Calculated properties

We ran PBE on NbO8Ti3 (space group C2/m, No. 12) (biaxial ε∥ = +0.75%, (001) plane) and found that its maximum local spin moment is 0.170 Bohr magnetons, its elastic strain energy is 1.012 meV atom⁻¹ and its direction-averaged in-plane stress σip (positive for tension) is 2.216 GPa.
When L12 AuCu3 (space group Pm-3m) is calculated with CHGNet 0.3.0 (machine-learned potential) (remark: without LO-TO splitting), the maximum zone-center phonon frequency (no LO-TO splitting) is 179 1/cm.
We ran PBEsol on corundum O3V2 (space group R-3c, No. 167) (external pressure of 15 GPa) and found that its magnetic moment per atom is 0.4 μB/atom.
We ran rev-vdW-DF2 on Mo3Se2Te6W (space group P3m1, No. 156) (biaxial ε∥ = +3%, (0001) plane) and found that its lattice strain Δd/d0 of the (0001) planes is -1.471 %.
When TiSi3C4 (space group P3m1) is calculated with MACE-MPA-0 (machine-learned potential) (remark: without LO-TO splitting), the maximum zone-center phonon frequency (no LO-TO splitting) is 785 1/cm.
We ran PET-OMat-S (machine-learned potential) on AlAsGa3P3 (space group Cm, No. 8) (ε_biax = +3% in the (001) plane, all other strains zero) and found that its elastic strain energy is 19.70 meV atom⁻¹ and its direction-averaged in-plane stress σip (positive for tension) is 4.569 GPa.
When Cu3Se4Ta (space group P-43m, No. 215) is calculated with PBE, the VRH Poisson's ratio is 0.234, the longitudinal sound velocity vl (polycrystalline) is 3.185 km s⁻¹, the S-wave velocity of the polycrystalline material is 1.878 km s⁻¹ and the Debye temperature from elastic constants is 215.8 K.
When Ag (space group Fm-3m) is calculated with EAM (force field), the volume is 17 A^3/atom. In the lab, it shows a volume of 17.05 Å³/atom (293 K, diffraction).
When GeNi2Si (space group Pmc2_1, No. 26) (under uniaxial strain of -3.6% in the [100] direction) is calculated with RPBE (remark: doubtful: it includes the strain energy of another functional's geometry), the elastic strain energy is 4.112 meV atom⁻¹.
When BrClK2 (space group R-3m, No. 166) (biaxial ε∥ = +1%, (0001) plane) is calculated with AM05, the calculated band gap is 4.6 eV.
When LiAlZr2O6 (space group Pmm2) is calculated with PBE, the E_f is -2.8 eV atom⁻¹.
We ran PBE on CuLaNdO4 (space group I4mm, No. 107) (under uniaxial strain of -1.6% in the [110] direction) and found that its magnetic moment per atom is 0.4 μB/atom.
When CdI2-type O2Pt (biaxial ε∥ = +1.2%, (0001) plane) is calculated with PBE+D3(BJ), the calculated lowest direct band-gap energy E_dir is 1.930 eV.
When L11 CuPt (space group R-3m, No. 166) (biaxial ε∥ = -1%, (0001) plane) is calculated with PET-OMAD-S (machine-learned potential), the elastic strain energy is 3.418 meV atom⁻¹ and the direction-averaged in-plane stress σip (positive for tension) is -4.202 GPa.
When Hf5Se7Te3 (space group P3m1, No. 156) (shear strain of +1.12% between the [11-20] and [0001] directions) is calculated with PBE+D3(BJ), the DOS near EF (about ±0.4 eV) is 0.189 states/eV per atom, the elastic strain energy is 0.154 meV atom⁻¹ and the σ_shear is 0.179 GPa.
When Se4SnW (space group P3m1, No. 156) (external pressure of 4 GPa) is calculated with rev-vdW-DF2, the cell parameter a is 3.566 Å, the c-axis lattice parameter is 11.78 Å, the theoretical density is 7.913 g/cm3, the average nearest-neighbor distance is 2.618 Å and the mean distance d_avg of the 6 nearest atoms from the W site is 2.580 Å.
We ran PBEsol on MnTe2Zn (space group P-4m2, No. 115) (biaxial ε∥ = -1.5%, (001) plane) and found that its mh* (harmonic average over directions) is 0.661 m0, its maximum local spin moment is 3.987 Bohr magnetons, its elastic strain energy is 1.872 meV atom⁻¹ and its direction-averaged in-plane stress σip (positive for tension) is -0.691 GPa.
When SnTa2Zn (space group Pmmm, No. 47) (ε_biax = +1.6% in the (001) plane, all other strains zero) is calculated with PBE (remark: without LO-TO splitting), the maximum zone-center phonon frequency (no LO-TO splitting) is 178 1/cm.
When cubic BaCl2 (space group Fm-3m) is calculated with RPBE+D3, the calculated lowest direct band-gap energy E_dir is 5.801 eV.
We ran PBEsol on As2Cd3Pd3 (space group Pm, No. 6) and found that its D(EF) is 0.403 states/eV per atom.
We ran PBE+D3(BJ) on an ultrathin sheet of MoS2 and found that its average two-dimensional elastic modulus E2D is 131.2 N/m.
We ran PBE on MgMn4O8 (space group R-3m, No. 166) (AFM, alternating (11-20) planes) and found that its magnetic moment per atom is 0.1 μB/atom.
We ran PBE on AgI5Li4 (space group I4/mmm, No. 139) and found that its volume is 28 A^3/atom.
When BaCaNb2O6 (space group P4/mmm, No. 123) (under uniaxial strain of +1.5% in the [100] direction) is calculated with PET-MAD-S 1.6 (machine-learned potential), the volume is 13 A^3/atom.